Computed values

We ran SevenNet-0 (machine-learned potential) on fluorite-type copper dialuminide (Fm-3m) and found that its bulk modulus K is 105 GPa. In experiments on CuAl2 (I4/mcm), the bulk modulus is 117 GPa (powder, equation of state fit).
When magnesium germanium nitride (MgGeN2) (R3m) is calculated with PET-OMAD-S (machine-learned potential), the bulk modulus K is 137 GPa.